Computed values

compound  space group  case  expt.  functional  remark  result
Sc4AlInN6 (scandium aluminum indium nitride)  C2/m, #12  (010) surface plane, 9.4 Å film  -  PBEsol  -  surface formation energy 2.66 J m-2
Hf3S5Se  Cm, #8  -  Hf3S5Se (alloy, P-3m1): band gap 1.73 eV (300 K, optical absorption edge)  HSE06@PBE  -  computed VBM–CBM gap 1.56 eV
In3Al2AsSb4  Cm, #8  Pb dopant on an In site (PbIn) (site 2 of 3), 1 in 9  -  PBEsol  doubtful: it includes the strain energy of another functional's geometry  substitution energy 0.83 eV
MgZn3O4  P3m1  neutral Mg interstitial, 32-atom cell  Mg0.25Zn0.75O (alloy, wurtzite, P63mc): band gap 3.8 eV (film, 300 K, optical absorption)  PBEsol  doubtful: the cell, or its vacuum, may be too small for this result  computed widest band gap in the vicinity of the Fermi level 0.955 eV; computed HOMO-LUMO energy gap ΔE_HL 0.955 eV
intermetallic CoAg  P-6m2, #187  -  -  PBE  -  B_0 127 GPa
(100)-oriented alpha-CdSO4 surface  -  9.9 Å film  -  r2SCAN+D4  -  E_vac − E_VBM 7.98 eV
intermetallic Ti2NbRu3  Cmmm, #65  -  -  PET-OMAD-S (machine-learned potential)  -  Θ_D (elastic) 413.4 K
3R-MoSSe  R3m, #160  atomically thin sheet, 1 layer  -  optB88-vdW  doubtful  electron affinity 3.98 eV
(11-20)-oriented CsICl2 surface  R-3m, #166  9.0 Å film  -  PBE+D3  -  E_vac − E_VBM 5.61 eV
TiOBr  Pmmn, #59  atomically thin sheet, 1 layer  -  LDA  -  WF 5.15 eV
Y2AlSi2 (yttrium aluminum silicide)  Immm, #71  -  -  SCAN  -  density of electronic states g(E) within roughly 0.4 eV on either side of the Fermi level 0.400 states/eV per atom
(100)-oriented Ge2Si3 surface  C2/m, #12  9.8 Å film, hydrogen-capped  -  RPBE  -  computed VBM–CBM gap 1.12 eV
Li2TiWO6 (lithium titanium tungsten oxide)  R3, #146  Ta dopant on a W site (TaW), 1 in 4  -  WC  doubtful  total magnetization of the cell 0.001 Bohr magnetons; maximum spin magnetic moment on a single atom 0.000 Bohr magnetons
Ge3Sb2Se6  R3m, #160  -  -  optB88-vdW  -  density of electronic states g(E) within roughly 0.4 eV on either side of the Fermi level 0.188 states/eV per atom
BiSbSe3  Pnma  (100) surface, 17.4 Å film  -  PBEsol+D3(BJ)  -  computed lowest direct bandgap 1.038 eV
NbSeSBr2  C2/m, #12  atomically thin sheet, 2 layers  -  r2SCAN  -  E_vac − E_VBM 5.73 eV